DFT results

Calculations on Cu7LaO12 (space group Im-3, No. 204) with r2SCAN+U yield a volumetric mass density of 6.62 g cm⁻³ and an E_hull (compound itself excluded from the hull) of 83 meV/atom. With r²SCAN, we obtain for La2Ni2Cd3 (space group Cmmm) an E_form of -0.27 eV per atom. With r²SCAN, we obtain for the (110) surface of Ba5Bi2O2 (space group Ima2) a surface energy of 0.48 J/m2. Calculations on Ta2O5 (space group Pmmn) with r2SCANh yield a cell volume per atom of 13.7 A^3/atom. Measurements on Ta2O5 (Pmmm) find a volume of 12.73 Å³/atom (diffraction). Calculations on SnPtCa (space group Pnma, No. 62) with Meep, on r2SCAN yield a photomask dense-line image contrast of 95.3 % and a mask ΔBF between two pitches of 8.4 nm. Calculations on CrLaPO6 (space group Cc, No. 9) with Boltzmann equation in r2SCAN+U yield a relative contribution of phonon coherences to the lattice thermal conductivity at 300 K (BTE, r2SCAN+U) of 13.82 % and an average frequency-normalised phonon broadening at 300 K at the r2SCAN+U level of 2.7 %. With r²SCAN, we obtain for V2InO5 (space group Cmcm, No. 63) a difference in %R between polarizations (λ = 633 nm) of 10 points, a ⟨ε2^inter⟩ (λ = 800–2500 nm) of 2.4, an average 700–1350 nm optical absorption per particle volume for a small spherical nanoparticle in water of 7.9 μm² per μm³ and an average 400–700 nm optical absorption per particle volume for a small spherical nanoparticle in water of 2.7 μm² per μm³. Calculations on hexagonal GaYO3 (space group P6_3cm, No. 185) with Boltzmann equation in r2SCAN yield a wave-like tunneling fraction of the lattice thermal conductivity at 300 K calculated with r2SCAN of 6.87 %, a lattice thermal conductivity anisotropy ratio κ_max/κ_min at 300 K (BTE, r2SCAN) of 1.55, a smallest principal value of the lattice thermal conductivity tensor at 300 K from the Boltzmann transport equation with r²SCAN of 9.46 W/(m K), an average frequency-normalised phonon broadening at 300 K at the r2SCAN level of 2.8 % and a direction-averaged lattice contribution to the thermal conductivity at 300 K from Boltzmann transport theory at the r2SCAN level of 11.20 W/(m K). With phonons at Γ and the response to a field (r2SCAN), we obtain for CdGeP2 chalcopyrite (temperature: 300, bands: hse06, carriers: holes, doping: 19) a total (electronic + ionic) dielectric constant passed to AMSET of 13.2 and an effective polar optical phonon energy ħω_po of 37 meV. Calculations on Zr3SiO (space group Cmcm) with r²SCAN yield an E_form of -1.64 eV per atom. With r²SCAN, we obtain for Zn2HgTe3(010) surface (space group Cc, No. 9) a surface energy of 0.23 J/m2. With HISS, we obtain for InAuSe2 (space group R-3m, No. 166) a calculated HISS band gap of 1.15 eV and a calculated HISS minimum direct gap minus fundamental gap of 0.28 eV.